Hf3TaAl2C2 in P-3m1, P-3m1 order with 17% unlike pairs by PET-OMAD-S (machine-learned potential) -> volume per atom 15.7 Å3/atom
hexagonal SnTi2 in P6_3/mmc, No. 194 by SevenNet-0 (machine-learned potential) -> volume per atom 18.5 Å3/atom [lab value: volume = 17.81 Å³/atom (diffraction)]
LiBa4Ta3O12 in Im-3m by SevenNet-0 (machine-learned potential) -> volume per atom 14.3 Å3/atom [lab value: LiBa4Ta3O12 (P63mc): volume = 13.91 Å³/atom (diffraction)]
tetragonal LaO2 in I4_1/amd, No. 141 by DFT (PBEsol) -> volume per atom 20.1 Å3/atom
tetragonal InAuPd in I4mm, No. 107, -2.25% [001] uniaxial strain by PET-OMAD-S (machine-learned potential) -> volume per atom 17.2 Å3/atom
HgAsSb in P3m1 by AM05 -> volume per atom 25.1 Å3/atom
YNi4Cd in F-43m, -1% biaxial strain in the (001) plane by r2SCAN meta-GGA -> volume per atom 14.0 Å3/atom
Al3P2As in Immm by GFN1-xTB (tight binding) -> volume per atom 16.9 Å3/atom
cubic TiCd6O8 in Fm-3m, No. 225, pressurized to 2 GPa by r2SCAN meta-GGA -> volume per atom 13.4 Å3/atom
rhombohedral AlIn3Sb4 in R-3m, No. 166 by r2SCAN meta-GGA -> volume per atom 27.1 Å3/atom
rhombohedral Pb7Se3Te4 in R-3m, No. 166, R-3m atomic arrangement with 29% mixed pairs by MACE-MPA-0 (machine-learned potential) -> volume per atom 33.1 Å3/atom
tetragonal U3Si by r2SCAN+rVV10 -> volume per atom 18.7 Å3/atom [lab value: volume = 19.77 Å³/atom (diffraction)]
monoclinic Pd3Cu2AuPt2 in C2/m, No. 12, +1.2% [010] uniaxial strain by r2SCAN meta-GGA -> volume per atom 14.7 Å3/atom
hexagonal PdZrSi in P-62m, No. 189 by r2SCAN meta-GGA -> volume per atom 16.5 Å3/atom
tetragonal GaPd6W in P4/mmm, No. 123, (100) in-plane biaxial strain of -2% by r2SCAN meta-GGA -> volume per atom 14.5 Å3/atom
rhombohedral Ga5N2PSb2 in R3m, No. 160, pressurized to 7.5 GPa by BEEF-vdW -> volume per atom 17.6 Å3/atom
monoclinic InSe in C2/m, No. 12 by rVV10 (remark: doubtful: it relaxed to a cell whose proportions differ from the given one's by over 8%) -> volume per atom 28.0 Å3/atom
CsCl-type RuTa, pressurized to 1.5 GPa by r2SCAN meta-GGA -> volume per atom 15.7 Å3/atom [lab value: RuTa (Pm-3m) at ambient pressure: volume = 16.19 Å³/atom (diffraction)]
tetragonal PtFeBa2N in P4/mmm, No. 123, pressurized to 4 GPa by HSE06 hybrid DFT -> volume per atom 22.7 Å3/atom
orthorhombic HfSc3N4 in Cmmm, No. 65, -1% [001] uniaxial strain by DFT (PBEsol) -> volume per atom 11.1 Å3/atom
hexagonal Re2WS6 in P-6m2, No. 187 by DFT-LDA -> volume per atom 16.9 Å3/atom
tetragonal Sb4GaN4As in I-4m2, No. 119 by MS0 -> volume per atom 17.9 Å3/atom
orthorhombic Ga3Hf2 in Cmcm, No. 63, +0.75% [010] uniaxial strain by PET-OMat-S (machine-learned potential) -> volume per atom 17.9 Å3/atom [lab value: unstrained Ga3Hf2 (Fdd2): volume = 17.53 Å³/atom (diffraction)]
tetragonal Ti2Ca2O5 in P4/mmm, No. 123 by LAK -> volume per atom 12.4 Å3/atom